r²SCAN run on Pt3Pd3Ag3In2Ga (space group Cmm2) finished: polycrystalline longitudinal sound velocity = 3.993 km/s, S-wave velocity of the polycrystalline material = 1.826 km/s, Debye temperature from elastic constants = 241.6 K
SevenNet-l3i5+D3(BJ) (machine-learned potential) run on SbPO2F6 (space group P-1) (remark: without LO-TO splitting) finished: ω_max(Γ) = 1140 cm-1
PBEsol run on PdPt2Bi2 (space group R-3m), (0001)-plane biaxial strain: +1% finished: volume = 21.1 Å³/atom
DSH+SOC run on Li4Cl3Br (space group Pm-3m), -1.2% biaxial strain in the (001) plane finished: calculated smallest direct gap = 8.962 eV
HSE06 run on SrAg2Ga (space group R-3m), uniaxial strain ε = -1.6% along [1-100] finished: near-Fermi-level density of states (DOS, window half-width ≈ 0.2 eV) = 0.450 states/eV per atom, ⟨vF⟩ = 7.409 10⁵ m/s, strain energy = 2.398 meV atom⁻¹, σ (uniaxial, tension positive) = -1.944 GPa
r2SCAN+rVV10 run on LiYSeTe (space group P3m1) (remark: doubtful) finished: CBM effective mass = 0.90 m_0
r²SCAN run on Ge13C (space group I-4m2), (001)-plane biaxial strain: +2% (remark: without LO-TO splitting) finished: ω_max(Γ) = 441 cm-1
HSE06 run on WPt2 (space group Immm), -2.25% uniaxial strain along [100] finished: calculated band gap = 0.00 eV
PBEsol run on W3NbC2N2 (space group Pmm2) finished: Debye temperature from elastic constants = 643.2 K
LDA run on tellurium (Te) (space group P3121) (remark: doubtful: it relaxed to a cell whose proportions differ from the given one's by over 8%) finished: volume = 32.2 Å³/atom; vs measured: volume 33.94 Å³/atom (diffraction)
HSE06 run on TiSi3O8 (space group P2/m) finished: calculated smallest direct gap = 2.808 eV
PBEsol run on NaGaSTe (space group Cc) finished: static relative permittivity = 10.5
r2SCAN+rVV10 run on TaNiSi4 (space group R-3m) finished: near-Fermi-level density of states (DOS, window half-width ≈ 0.2 eV) = 0.410 states/eV per atom
HISS+SOC run on Ta3N2 (space group R-3c) finished: calculated band gap = 0.00 eV
MACE-MPA-0 (machine-learned potential) run on Sr2PtRh3 (space group R-3m) finished: formation enthalpy = -0.45 eV atom⁻¹
AM05 run on MoAl4 (space group R-3m) finished: near-Fermi-level density of states (DOS, window half-width ≈ 0.2 eV) = 0.442 states/eV per atom
r²SCAN run on MgY2Au (space group P4/mmm) finished: crystallographic density Dx = 6.605 g cm⁻³, mean nearest-neighbour distance = 3.154 angstrom, a-axis lattice constant = 3.687 angstrom, lattice parameter c = 7.382 angstrom, mean Au-site bond distance (CN = 8) = 3.111 angstrom
vdW-DF-C09 run on SbGa3Se4Te2 (space group Cm) (remark: doubtful: it includes the strain energy of another functional's geometry) finished: formation enthalpy = -0.32 eV atom⁻¹
OFR2 run on Mo (space group Fddd) finished: near-Fermi-level density of states (DOS, window half-width ≈ 0.2 eV) = 0.729 states/eV per atom, ⟨vF⟩ = 5.079 10⁵ m/s
mTASK run on ScY2N3 (space group Immm) finished: calculated band gap = 1.07 eV
RPA@r2SCAN run on AuSn (space group Pm-3m) finished: formation enthalpy = 0.01 eV atom⁻¹; vs measured: AuSn (P63/mmc): formation enthalpy -30.8 kJ/mol (solution calorimetry)
HSE06 run on magnesium fluorotitanate (MgTiF6) (space group Fm-3m), lattice fixed to that of MgHfF6 finished: calculated smallest direct gap = 6.647 eV
PBEsol0 run on K3PSe3S (space group Cm) finished: calculated band gap = 4.05 eV
MACE-MPA-0 (machine-learned potential) run on Mn2Co3Al (space group Cmmm), (100)-plane biaxial strain: +2.25%, cell clamped out of plane (remark: without LO-TO splitting) finished: ω_max(Γ) = 340 cm-1